Calculated properties

At the rev-vdW-DF2 level, magnesium metasilicate [No. 51] (remark: without LO-TO splitting) shows a maximum zone-center phonon frequency (no LO-TO splitting) of 1093 cm-1. In experiments on MgSiO3 (R-3), the highest zone-centre phonon is 802 cm⁻¹ (powder, 293 K, Raman spectroscopy).